With PET-OMat-S (machine-learned potential), we obtain for Co4Ni3Cu [Pmmm] (+3% uniaxial strain along [010]) an atomic volume of 11.1 Å³ per atom. With PBE+D3(BJ), we obtain for AsNbO4 [Pmn21] (-1.2% uniaxial strain along [001]) an atomic volume of 14.7 Å³ per atom. With SevenNet-l3i5 (machine-learned potential), we obtain for antifluorite sodium telluride an atomic volume of 33.1 Å³ per atom. In experiments on it, the volume is 32.42 Å³/atom (diffraction). With PBE+D3(BJ), we obtain for Bi2Te3 (bismuth telluride) [R-3m] (-0.8% biaxial strain in the (0001) plane) an atomic volume of 33.4 Å³ per atom. As measured, unstrained Bi2Te3 (R-3m) has a volume of 33.95 Å³/atom (diffraction). Calculations on Li2MnFeO4 [P2] (-1% biaxial strain in the (001) plane) with GGA-PBE yield an atomic volume of 9.1 Å³ per atom. With r2SCAN meta-GGA, we obtain for Ti3Al5 [Pmmm] (+3% biaxial strain in the (001) plane) an atomic volume of 16.4 Å³ per atom. With PET-OMat-S (machine-learned potential), we obtain for BaPb2Sb2 [Cmc2_1] an atomic volume of 37.1 Å³ per atom. Calculations on ordered GaTe0.5Se0.5 [R-3m] with GGA-PBEsol yield an atomic volume of 22.2 Å³ per atom.